First-principles data

DFT (PBEsol) predicts that Hf2 N2 Ti1 in R3̄m, #166 (shear strain of +2.25% between the [0001] and [11̄00] directions) (remark: without LO-TO splitting) has a top zone-centre optical mode of 518 cm^-1. PET-OMAD-S (machine-learned potential) gives Al1 Cu1 Ti2 in Amm2, #38 (remark: without LO-TO splitting) a top zone-centre optical mode of 390 cm^-1. DFT (PBEsol) predicts that Ag1 Au1 Rb2 S2 in P6̄m2, #187 (remark: without LO-TO splitting) has a top zone-centre optical mode of 216 cm^-1. MACE-MPA-0 (machine-learned potential) gives NbW4 in I4/m (remark: without LO-TO splitting) a top zone-centre optical mode of 244 cm^-1. HSE06 hybrid DFT predicts that H1 Mg1 P1 Ra1 in P3m1, #156 (under biaxial strain of +1% in the (0001) plane) (remark: without LO-TO splitting) has a top zone-centre optical mode of 1007 cm^-1. PET-MAD-S 1.6 (machine-learned potential) predicts that As3 Ga3 In2 P2 in Imm2, #44 (under biaxial strain of +2% in the (001) plane) (remark: without LO-TO splitting) has a top zone-centre optical mode of 336 cm^-1. MACE-MPA-0 (machine-learned potential) gives B2 Fe1 Mn1 in Imm2, #44 (remark: without LO-TO splitting) a top zone-centre optical mode of 751 cm^-1. HSE06 hybrid DFT predicts that Ag1 Ga2 Na1 Te4 in I4̄, #82 (under biaxial strain of -2.25% in the (001) plane) (remark: without LO-TO splitting) has a top zone-centre optical mode of 207 cm^-1. PET-OMat-S (machine-learned potential) predicts that Cd3 Mg1 S1 Te3 in Amm2, #38 (at the lattice parameters of MgZn₃STe₃) (remark: without LO-TO splitting) has a top zone-centre optical mode of 330 cm^-1. DFT (PBEsol) gives Cl1 N3 Pb1 in P2₁/m, #11 (+2.4% [001] uniaxial strain) (remark: without LO-TO splitting) a top zone-centre optical mode of 2082 cm^-1. GFN1-xTB (tight binding) predicts that SnBi2Se2Te2 in R3m (+0.8% biaxial strain in the (0001) plane) (remark: without LO-TO splitting) has a top zone-centre optical mode of 200 cm^-1. DFT (PBEsol) predicts that F6 Mg1 Pb1 in Fm3̄m, #225 (remark: without LO-TO splitting) has a top zone-centre optical mode of 591 cm^-1. In the lab, ZnCO3 (R-3c) at ambient pressure shows a highest zone-centre phonon of 1408 cm⁻¹ (powder, Raman). r2SCAN meta-GGA gives smithsonite (zinc carbonate) in R3̄c, #167 (under 4.5 GPa) (remark: without LO-TO splitting) a top zone-centre optical mode of 1438 cm^-1. HSE06 hybrid DFT gives Nb2FePtSn2 in I-42d (remark: without LO-TO splitting) a top zone-centre optical mode of 278 cm^-1. DFT (PBEsol) predicts that Al2 Ga1 In1 O6 in P3̄m1, #164 (remark: without LO-TO splitting) has a top zone-centre optical mode of 741 cm^-1. PET-OMat-S (machine-learned potential) predicts that C1 La1 S1 Sc1 in R3m, #160 (remark: without LO-TO splitting) has a top zone-centre optical mode of 460 cm^-1. DFT (PBEsol) gives As1 Cu1 Si1 Te1 in R3m, #160 (remark: without LO-TO splitting) a top zone-centre optical mode of 355 cm^-1. DFT (PBEsol) predicts that Hf1 In2 N3 in P3̄m1, #164 (remark: without LO-TO splitting) has a top zone-centre optical mode of 390 cm^-1. r2SCAN meta-GGA predicts that SrPtWO6 in P312 (on the lattice of BaPtWO6) (remark: without LO-TO splitting) has a top zone-centre optical mode of 739 cm^-1. In experiments on MoO2 (monoclinic, P21/c), the highest zone-centre phonon is 740 cm⁻¹ (film, Raman spectroscopy). DFT-LDA gives molybdenum dioxide (MoO₂) in R3m, #160 (remark: without LO-TO splitting) a top zone-centre optical mode of 732 cm^-1. r2SCAN meta-GGA predicts that Ti4PdHg in P4/mmm (remark: without LO-TO splitting) has a top zone-centre optical mode of 307 cm^-1. PET-OMat-S (machine-learned potential) predicts that As3 Ba3 In2 P1 in C2, #5 (under 1 GPa) (remark: without LO-TO splitting) has a top zone-centre optical mode of 285 cm^-1. HSE06 hybrid DFT gives ordered Zn₀.₅Hg₀.₅S in Pmn2₁, #31 (under biaxial strain of +1.5% in the (001) plane) (remark: without LO-TO splitting) a top zone-centre optical mode of 319 cm^-1. r2SCAN meta-GGA gives Ag1 H6 In1 Ru1 in P312, #149 (at the lattice parameters of KInRuH₆) (remark: doubtful: this method may have relaxed the cell to another structure than the given one; without LO-TO splitting) a top zone-centre optical mode of 1745 cm^-1.